crystal; symmetry; system; method; remark; result; lab value
CuAu-ordered InGaP2; P-4m2; -; PBE+D4; -; elastic Debye temperature 348.8 K; -
HfLa2BaO6; -; (001) surface slab, film thickness ~9 Å, plane indexed on the ordered lattice, Bi replacing the outermost La atoms; HSE06@PBE; -; computed smallest direct gap 4.333 eV; -
SnSi2Ge3; Cm; (010) face, hydrogen-terminated film, 8.1 Å thick; DFT (PBE); -; ionization energy 4.3 eV; -
Sn2SiGeO8; C2; -; PBE+D3(BJ); -; formation energy -1.7 eV per atom; -
ZrO2; Ccce; niobium-for-zirconium substitution, +2% biaxial strain in the (110) plane, 1/8 doping; PET-OMat-S (machine-learned potential); -; substitution energy 3.4 eV; -
Co2MoTi3; Fmm2; (110) face, thickness t = 6.4 Å; DFT (PBE); -; density of states within about 0.2 eV of the Fermi level 1.264 states/eV per atom; -
ordered HgS0.5Se0.5; Pmn2_1; -; Stillinger-Weber (force field); -; "shear modulus (Hill average) 21.32 GPa; Young's modulus (Hill average) 57.14 GPa; Poisson's ratio (Hill average) 0.340; longitudinal speed of sound in a polycrystal 3.314 km/s; transverse speed of sound in a polycrystal 1.632 km/s; elastic Debye temperature 182.9 K"; -
MgZnO2; R-3m; under +1% of biaxial strain in the (0001) plane ({111} on the underlying cubic axes); PBEsol+U; -; "computed widest gap near the Fermi level 2.320 eV; computed gap between filled and empty levels 2.320 eV"; Mg0.5Zn0.5O (alloy): band gap = 4.5 eV (film)
AuAgF4; I4/mcm; -; PBEsol+D3(BJ); -; formation energy -1.0 eV per atom; -
In5P2AsSb2; P1; neutral As interstitial, 30-atom cell, from the pure elements; r2SCAN meta-GGA; -; formation energy 2.3 eV; -
rutile (TiO2); -; neutral interstitial lithium atom, titanium-rich, 24 atoms/cell; PET-OMAD-S (machine-learned potential); -; formation energy -1.3 eV; -
CdCl2-type CoCl2; R-3m; -; rev-vdW-DF2; -; volume 20 Å³ per atom; volume = 21.09 Å³/atom (diffraction)
Si2GeN4; P2_1/m; neutral vacancy on the germanium sublattice, 28-atom cell, μi = μi(pure element); DFT (PBEsol); doubtful: it includes the strain energy of another functional's geometry; formation energy 9.1 eV; -
2H-SnS2; P-3m1; two-dimensional (2D) nanosheet, 1L; r2SCAN+rVV10; -; cleavage energy 0.3 J/m²; -
θ-TaN; P-6m2; neutral vacancy on the nitrogen sublattice, tantalum-rich, 36 atoms/cell; DFT (PBEsol); -; formation energy 2.5 eV; -
Mg3Se2S; Cmc2_1; -; DFT (PBEsol); -; electron effective mass 0.21 electron masses; -
AgScP2S6; P-31c; two-dimensional (2D) nanosheet, 2 layers thick; PBE+D3(BJ); -; electron effective mass 2.31 electron masses; -
NiFeB2; Pmn2_1; (010) face, thickness t = 10.1 Å; DFT (PBE); doubtful; density of states within about 0.2 eV of the Fermi level 0.643 states/eV per atom; -
MnP-type NiSi; Pnma; (100) face, thickness t = 10.4 Å; PET-OMat-S (machine-learned potential); -; surface energy 2.0 J/m²; -
In4Te2SeS; Cm; two-dimensional (2D) nanosheet, 2 layers thick; r2SCAN meta-GGA; doubtful; ionization energy 5.3 eV; -
ScSbSeSTe; -; sheet; RPBE; -; computed band gap 1.4 eV; -
Ni2Y2Ge; Immm; (100) face, thickness t = 8.2 Å; r2SCAN meta-GGA; -; "mean distance to the nearest neighbour 2.559 Å; distance between the film's outermost nuclei 6.238 Å; shortest distance between two atoms 2.334 Å"; -
Cu; -; (110) face, thickness t = 13.9 Å; DFT-LDA; -; density of states within about 0.2 eV of the Fermi level 0.291 states/eV per atom; -
Sc2Ga2SiO8; C2/m; -; PBEsol0; -; computed band gap 5.9 eV; -